Computed values

When MgCO3 (R-3c) is measured, the volume is 9.31 Å³/atom (297 K, diffraction). According to r2SCAN+rVV10, magnesite (MgCO3) (R-3c) has a volume per atom of 9.2 Å³ per atom.

According to HSE06, GdRuO4 (Pca2_1) has a formation enthalpy of -1.98 eV/atom.

At the r2SCAN+DMFT at 600 K with a fixed double counting level, LuFeSi2 (Cmcm) (double counting: fixed, bands: r2scan, kelvin: 600) shows a magnetic-ion character at the poorer band edge in DMFT, set to 0 if gapless or if a wide band determines the gap of 0.00 %.

According to r2SCAN, La5Al11 (Imm2) has a formation enthalpy of -0.44 eV/atom.